Calculated properties

Crystal	Symmetry	System	measured	Method	Atomic volume [Å^3/atom]
cesium hexachlorobismuthate(III)	Fm-3m	-	Cs3BiCl6 (C2/c): volume = 36.04 Å³/atom (diffraction)	r2SCAN+rVV10	40.5
Rb₃OCl	R-3c	-	-	DFT (r2SCAN)	31.4
BaBeSn₃	Pm-3m	-	-	DFT (r2SCAN)	27.4
Sr₃Ru(CN)₄	Cm	-	-	r2SCAN+rVV10	16.8
Ba₂Pt	Pnma	spin-restricted	-	DFT (r2SCAN)	41.0
Na₄HgP₂	R-3m	-	volume = 26.32 Å³/atom (diffraction)	r2SCAN+rVV10	25.7
Hf₂SnB₃	P-6m2	-	-	DFT (r2SCAN)	13.1
cubic double perovskite Sr₂GaSbO₆	-	-	-	hybrid DFT (HSE06)	12.2
Li₄Pt₃AuH₄	P4/mmm	-	-	vdW-DF-cx	9.9
MgPt₅As	P4/mmm	-	-	DFT (r2SCAN)	15.9
Na₁₁Hg₂Cd₂	C222	-	-	DFT (r2SCAN)	31.4
magnesium metaborate	P2₁	-	-	DFT (r2SCAN)	8.0
sodium scandium tetrafluoride	P4/nbm	-	NaScF4 (P31): volume = 12.50 Å³/atom (293 K, diffraction)	DFT (PBEsol)	12.1
Na₃Hg₆Sn₄F₂₃	Cm	-	-	DFT (r2SCAN)	18.1
LiSbP₂Se₆	R-3	-	-	DFT (r2SCAN)	26.3
Ca3BC2	P4/mmm	-	-	DFT (r2SCAN)	18.3